Relaxed structures from a DFT study of interstitial Au in MoS2 (R3m)

They can include metastable forms and reference structures, such as a clean host or a free molecule. Learned potentials proposed many of the starting structures, and made any amorphous part.

A periodic cell (AuMo16S32, net moment 1 μB), relaxed in DD-RSH-CAM:
49
Lattice="6.3508 -3.6667 -6.1949 0 7.3333 -6.1949 6.3508 3.6667 6.1949" pbc="T T T"
Au 7.942 4.573 -9.177
S 4.764 0.936 -7.735
S 7.94 0.964 -7.74
S 3.189 3.652 -7.745
S 4.799 6.396 -7.736
S 11.08 6.395 -7.737
S 6.267 3.624 -7.636
Mo 6.349 1.797 -6.152
Mo 9.532 1.797 -6.151
Mo 4.722 4.593 -6.155
Mo 9.556 7.356 -6.154
Mo 7.943 4.58 -6.119
S 6.354 -1.832 -4.774
S 1.589 6.42 -4.77
S 4.744 0.887 -4.656
S 7.94 0.857 -4.652
S 4.71 6.446 -4.658
S 11.171 6.446 -4.657
S 3.14 3.662 -4.649
S 6.326 3.656 -4.617
S 9.555 3.655 -4.615
S 7.94 6.445 -4.615
S 3.2 1.849 -1.612
S 6.372 1.822 -1.548
S 9.509 1.822 -1.546
S 4.764 4.603 -1.54
S 7.94 4.58 -1.539
S 6.341 7.32 -1.548
S 7.939 -0.825 -1.447
S 3.262 7.29 -1.441
Mo 3.18 -0.003 -0.089
Mo 1.589 2.761 -0.091
Mo 4.795 2.757 -0.052
Mo 11.089 2.757 -0.051
Mo 7.942 8.218 -0.051
Mo 6.326 0.025 0.041
Mo 7.94 2.748 -0.002
Mo 6.359 5.497 -0.001
Mo 9.522 5.498 -0.001
Mo 4.807 8.26 0.04
S 3.176 1.835 1.421
S 6.344 1.861 1.545
S 9.537 1.86 1.544
S 4.786 4.553 1.538
S 7.94 4.582 1.535
S 6.391 7.329 1.545
S 7.94 2.722 4.578
S 6.329 5.516 4.582
Mo 6.35 3.664 6.105

A periodic cell (AuMo16S32, charge -1), relaxed in DD-RSH-CAM:
49
Lattice="6.3508 -3.6667 -6.1949 0 7.3333 -6.1949 6.3508 3.6667 6.1949" pbc="T T T"
Au 7.944 4.578 -9.198
S 3.195 3.655 -7.754
S 4.776 0.944 -7.734
S 7.94 0.969 -7.743
S 4.804 6.394 -7.727
S 11.074 6.392 -7.729
S 6.288 3.636 -7.621
S 9.592 3.635 -7.619
Mo 6.358 1.804 -6.143
Mo 9.524 1.804 -6.142
Mo 4.723 4.59 -6.148
Mo 7.942 4.585 -6.086
Mo 9.536 7.35 -6.145
Mo 6.345 7.352 -6.145
S 6.353 -1.832 -4.768
S 1.588 6.426 -4.759
S 4.74 0.878 -4.668
S 3.128 3.664 -4.653
S 4.707 6.451 -4.659
S 11.174 6.45 -4.657
S 7.94 0.852 -4.642
S 6.319 3.654 -4.594
S 9.562 3.654 -4.593
S 7.94 6.453 -4.582
S 3.192 1.847 -1.624
S 6.379 1.81 -1.555
S 9.502 1.81 -1.553
S 7.939 4.579 -1.553
S 6.333 7.323 -1.557
S 4.752 4.612 -1.54
S 7.939 -0.85 -1.441
Mo 3.165 -0.003 -0.09
Mo 4.798 2.749 -0.076
Mo 11.087 2.749 -0.075
Mo 1.589 2.758 -0.088
Mo 7.942 8.226 -0.069
Mo 7.94 2.746 -0.01
Mo 6.362 5.498 -0.011
Mo 9.519 5.499 -0.012
Mo 4.806 8.256 0.047
S 3.177 1.836 1.427
S 6.344 1.865 1.545
S 9.536 1.864 1.544
S 4.791 4.543 1.527
S 7.941 4.583 1.526
S 6.403 7.331 1.541
S 7.939 2.726 4.553
S 6.336 5.513 4.569
Mo 6.365 3.664 6.104

A periodic cell (AuMo16S32, charge +1), relaxed in DD-RSH-CAM with forces of up to 0.11 eV/Å left:
49
Lattice="6.3508 -3.6667 -6.1949 0 7.3333 -6.1949 6.3508 3.6667 6.1949" pbc="T T T"
S 7.948 0.966 -7.721
S 6.379 3.684 -7.72
S 7.937 6.383 -7.72
S 11.076 6.382 -7.721
S 9.508 3.677 -7.412
Mo 7.887 -0.891 -6.255
Mo 4.744 4.554 -6.255
Mo 6.335 1.844 -6.198
Mo 9.509 1.785 -6.085
Mo 7.871 4.621 -6.084
Mo 11.146 4.62 -6.084
S 6.323 -1.818 -4.709
S 4.726 0.913 -4.698
S 3.157 3.66 -4.713
S 1.427 6.338 -4.744
S 4.88 6.348 -4.743
S 7.865 0.882 -4.634
S 6.265 3.65 -4.633
S 9.508 3.676 -4.555
S 7.909 6.498 -4.634
S 11.106 6.497 -4.634
Au 3.139 7.351 -3.401
S 4.738 -0.903 -1.567
S 3.157 1.836 -1.567
S 9.509 1.823 -1.571
S 6.347 1.853 -1.604
S 12.67 1.851 -1.606
S 7.902 4.604 -1.574
S 11.114 4.602 -1.571
S 9.507 7.326 -1.604
S 4.715 4.633 -1.529
S 6.283 7.349 -1.529
Mo 6.365 0.029 -0.06
Mo 12.652 0.03 -0.06
Mo 4.779 2.779 -0.061
Mo 7.925 2.762 -0.052
Mo 9.508 5.503 -0.052
Mo 7.92 8.218 -0.061
Mo 3.157 0.009 -0.019
Mo 9.508 0.006 -0.004
Mo 11.097 2.758 -0.049
Mo 6.331 5.51 -0.006
S 6.346 1.851 1.482
S 9.509 1.866 1.496
S 3.162 2.009 1.452
S 7.939 4.582 1.497
S 4.802 4.553 1.562
S 6.397 7.313 1.563
S 7.927 2.763 4.628
